Simulation summary

| crystal | space group | theory | remark | result | experimental value |
|---|---|---|---|---|---|
| RbInS2 | C2/c | PBE0 | - | theoretical band gap 3.91 eV | - |
| K2ZnSn2Se6 | P4/ncc | r2SCAN+rVV10 | - | formation energy -0.86 eV/atom | - |
| Rb2Cu2TiS4 | P42/mcm | revPBE | - | formation energy -1.02 eV/atom | - |
| Na5Al3F14 | P4/mnc | vdW-DF2 | - | formation energy -3.54 eV/atom | formation enthalpy -7581.4 kJ/mol (chiolite, single crystal, 298.15 K, solid-electrolyte emf) |
| beta-Ga2O3 | - | r2SCAN, Reuss's bound at 300 K | - | bulk modulus 176 GPa | bulk modulus 185 GPa (β, Voigt average from measured single-crystal stiffnesses) |
| KIn(TeO3)2 | Pnma | LAK | - | volume 16.8 Å³/atom | volume 16.01 Å³/atom (298 K, diffraction) |
| cubic CoO | Fm-3m | GGA-PBEsol | in its own antiferromagnetic order | magnetic moment 0.00 μB/atom | - |
| rutile SnO2 | P42/mnm | GGA-PBE | - | formation energy -1.61 eV/atom | formation enthalpy -580 kJ/mol, or -2 eV/atom (rutile) |
| chalcopyrite AgGaS2 | - | r2SCAN+D3 | - | highest phonon at Γ with LO-TO splitting 397 cm⁻¹ | - |
| Ba2GaSe4 | P21/c | GGA-PBE | - | formation energy -1.45 eV/atom | - |
| GdAgGe | P-62m | optB86b-vdW | - | longitudinal speed of sound 4.13 km/s; transverse speed of sound 2.36 km/s; Debye temperature 283 K | - |
| LiCu3TiS4 | P-43m | RPBE | - | theoretical band gap 1.54 eV | band gap 2.23 eV (powder, diffuse reflectance) |
| rhombohedral CsGeCl3 | - | B3LYP | it relaxed far from the starting structure | lattice constant a 7.691 Å; lattice constant c 11.215 Å | - |
| monoclinic NiP2 | C2/c | revPBE | - | volume 15.2 Å³/atom | volume 14.50 Å³/atom (diffraction) |
| AuI | P42/ncm | BEEF-vdW | it relaxed far from the starting structure | volume 42.1 Å³/atom | volume 32.48 Å³/atom (diffraction) |
| CsSc(SeO3)2 | Pnma | GGA-PBE | - | formation energy -1.75 eV/atom | - |